Zr2HfBa3O9 (No. 164) was studied in MACE-MPA-0 (machine-learned potential), where its shear modulus (VRH average) equals 89.06 GPa, its E_Hill equals 223.7 GPa, its C11 equals 267.7 GPa, its C12 equals 91.21 GPa, its C13 equals 98.91 GPa and its C33 equals 259.7 GPa.
Sc4Sr3O9 (No. 148) was studied in rigid-ion Morse (force field), where its shear modulus (VRH average) equals 66.33 GPa, its E_Hill equals 170.9 GPa, its C11 equals 231.8 GPa, its C12 equals 97.52 GPa, its C13 equals 71.20 GPa and its C33 equals 267.7 GPa.
1T-SnSe2 (P-3m1) (+2.25% shear strain between [11-20] and [0001]) was studied in r2SCAN+D3(BJ) (remark: without LO-TO splitting), where its maximum zone-center phonon frequency (no LO-TO splitting) equals 251 1/cm.
Within HSE06, Ag3SO4F (No. 215) (remark: without LO-TO splitting) is found to have a maximum zone-center phonon frequency (no LO-TO splitting) of 1083 1/cm.
SnPb3Se4 (No. 65) was studied in r²SCAN, where its Debye temperature from elastic wave velocities equals 214.8 K.
Zr2N2O (No. 139) was studied in TM (remark: doubtful), where its electron effective mass equals 0.35 m_0.
Within BEEF-vdW, gadolinium pyrosilicate (No. 12) (under an applied pressure of 10 GPa) is found to have a cell volume per atom of 12.9 A^3/atom. Experiment gives Gd2Si2O7 (P-1) at ambient pressure a volume of 12.29 Å³/atom (diffraction).
ordered In0.8Ga0.2As (No. 44) (uniaxial [100] strain of -2%) was studied in PET-OMAD-S (machine-learned potential) (remark: without LO-TO splitting), where its maximum zone-center phonon frequency (no LO-TO splitting) equals 241 1/cm. In the lab, unstrained In0.8Ga0.2As (alloy, F-43m) shows a highest zone-centre phonon of 250 cm⁻¹ (far-infrared reflectivity).
Within WC, RbLiO (P4/nmm) is found to have a calculated minimum direct band gap of 0.865 eV.
Zr6Ag3Al2In (Cmmm) was studied in PET-MAD-S 1.6 (machine-learned potential), where its cell volume per atom equals 19.9 A^3/atom.
Within r²SCAN, PdKCsC2 (No. 156) (same cell size and shape as RbKPdC2) is found to have a calculated bandgap energy of 1.96 eV.
LuNaCs2F6 (No. 225) was studied in PBEsol, where its calculated minimum direct band gap equals 6.181 eV.
La3CdO (No. 221) (uniaxial [110] strain of +2%) was studied in r2SCAN+D3(BJ), where its cell volume per atom equals 26.1 A^3/atom.
Within r²SCAN, SnV2 (No. 139) (+2% biaxial (100) strain at constant perpendicular cell length) is found to have a mean NN distance of 2.666 Å, a distance from tin to the closest atom in its first coordination shell of 2.829 Å and a longest center-to-vertex distance in the Sn coordination polyhedron of 2.879 Å.
Within evGW0@r2SCAN, YSc2InN4 (I4/mmm) (+1% uniaxial strain along [110]) is found to have a calculated minimum direct band gap of 1.741 eV.
NiCo2YB (No. 123) (same cell size and shape as YRh2NiB) was studied in HISS, where its calculated bandgap energy equals 0.00 eV.
Within LDA, Tl2FBr (No. 166) (same cell size and shape as Cs2FBr) is found to have a calculated minimum direct band gap of 2.510 eV.
Within PBEsol+D3, CuSiSO2 (No. 26) (under an applied pressure of 2 GPa) is found to have a density of electronic states g(E) within roughly 0.2 eV on either side of the Fermi level of 0.449 states/eV per atom.
Within MACE-MPA-0 (machine-learned potential), HgCd3S2Te2 (No. 156) is found to have a C44 of 11.69 GPa, a ν_VRH of 0.347, a longitudinal sound speed in the polycrystalline material of 3.167 km s⁻¹, a transverse acoustic velocity v_T in polycrystalline form of 1.534 km s⁻¹ and a Debye temperature from elastic wave velocities of 162.4 K.
SnNi2Ta2 (No. 65) was studied in HISS, where its calculated bandgap energy equals 0.00 eV.
orthorhombic lanthanum gallate (No. 62) ([100], [010] shear strain component = +3.6%) was studied in PBEsol, where its softest optical mode frequency at q = 0 (negative if unstable) equals 58.94 1/cm, its mean electronic dielectric constant ε_∞ equals 5.088 and its direction-averaged n(0) equals 2.256.
Within PET-MAD-S 1.6 (machine-learned potential), Zr2HfCa3N6 (No. 12) is found to have a formation energy from the elements of -1.81 eV atom⁻¹.
Within HSE06+D3(BJ), MoNbS3Se (No. 156) (uniaxial [11-20] strain of +1.5%) is found to have a density of electronic states g(E) within roughly 0.2 eV on either side of the Fermi level of 0.368 states/eV per atom, a strain energy E_s of 2.460 meV per atom and a uniaxial stress (tension positive) of 2.862 GPa.
corundum vanadium sesquioxide (biaxial ε_∥ = -1%, (10-10) plane) was studied in r²SCAN (remark: doubtful), where its cell volume per atom equals 10.0 A^3/atom. In experiments on unstrained V2O3 (R-3c), the volume is 9.88 Å³/atom (diffraction).